Calculated properties

[DFT-r2SCAN] GeTe3V (R-3, rhombohedral): max. atomic spin moment ms = 2.097 μB
[DFT-PBEsol] CuGaI4 (I-4, tetragonal), at 2 GPa: V/N = 31.2 Å³ per atom; vs experiment: CuGaI4 (I-4) at ambient pressure: volume = 35.91 Å³/atom (diffraction)
[DFT-PBEsol] half-Heusler GeHfPt: hole conductivity effective mass (directional harmonic mean) = 0.326 m_0, modulus of rigidity (Hill average) = 65.22 GPa, Young's modulus (Voigt–Reuss–Hill average) = 172.7 GPa, elastic stiffness constant C11 = 225.4 GPa, elastic stiffness constant C12 = 133.2 GPa
[DFT-PBEsol] Al5AsN2P2 (I-4m2, tetragonal), at 1.5 GPa: V/N = 15.8 Å³ per atom
[vdW-DF3-opt2] N4Ta2TiZr (P3m1, trigonal): DOS near EF (about ±0.2 eV) = 0.363 states/eV per atom
[DFT-r2SCAN] WNi6Zn (P4/mmm), +2% biaxial strain in the (001) plane, other dimensions held: average distance from each atom to its closest neighbor = 2.528 Å, shortest Ni–X distance (X in the first shell) = 2.519 Å, d_max from Ni to its first coordination shell = 2.578 Å
[DFT-HSE06] Ag2Ga2LaSr (P-3m1, trigonal): DOS near EF (about ±0.2 eV) = 0.667 states/eV per atom, modulus of rigidity (Hill average) = 18.69 GPa, Young's modulus (Voigt–Reuss–Hill average) = 49.22 GPa, elastic stiffness constant C11 = 87.35 GPa, elastic stiffness constant C12 = 45.12 GPa, elastic stiffness constant C13 = 26.60 GPa
[MACE-MPA-0 (machine-learned potential)] FePd3 (P4/mmm, tetragonal): ω_max(Γ) of the simulation cell = 206.7 cm-1
[MACE-MPA-0 (machine-learned potential)] Mg2BeO3 (Cc): incompressibility = 135 GPa
[DFT (LDA)] B2Mn2Si (Cmmm, orthorhombic), -2.4% biaxial strain parallel to (001), zero out-of-plane strain: DOS near EF (about ±0.2 eV) = 0.502 states/eV per atom
[DFT-r2SCAN] MgPTl (P4/nmm, tetragonal): volumetric mass density = 5.985 g/cm^3, mean P-site bond distance (CN = 9) = 3.034 Å
[PET-OMat-S (machine-learned potential)] Cd2MgSTe3Zn (Amm2, orthorhombic) (remark: without LO-TO splitting): maximum zone-center phonon frequency (no LO-TO splitting) = 275 cm-1
[PET-OMat-S (machine-learned potential)] VGeO4 (I-4): modulus of rigidity (Hill average) = 9.29 GPa, Young's modulus (Voigt–Reuss–Hill average) = 23.51 GPa, elastic stiffness constant C11 = 35.73 GPa, elastic stiffness constant C12 = -2.43 GPa, elastic stiffness constant C13 = 14.39 GPa, elastic stiffness constant C33 = 28.81 GPa
[DFT-PBEsol] wurtzite CdO, (10-10)-plane biaxial strain: +4.5%: min. optical phonon freq. at Γ (imag. as negative) = 50.50 cm-1
[DFT-PBEsol] HgInPTe (R3m, rhombohedral), (10-10)-plane biaxial strain: -1.5%: DOS near EF (about ±0.2 eV) = 0.033 states/eV per atom, E_strain = 3.790 meV per atom, avg. in-plane stress (+ = tension) = -1.370 GPa
[r²SCANh] AgB2CuS4 (I-4, tetragonal), (100)-plane biaxial strain: +2.4%: calculated lowest direct band-gap energy E_dir = 3.021 eV, E_strain = 8.044 meV per atom, avg. in-plane stress (+ = tension) = 3.494 GPa